DFT results

Formula & Symmetry & Theory & Average volume per atom [Å3/atom] & experiment \\
\hline
BiNaO2 & R-3m & DFT-PBE & 15.6 & BiNaO2 (C2/c): volume 15.60 Å³/atom (diffraction) \\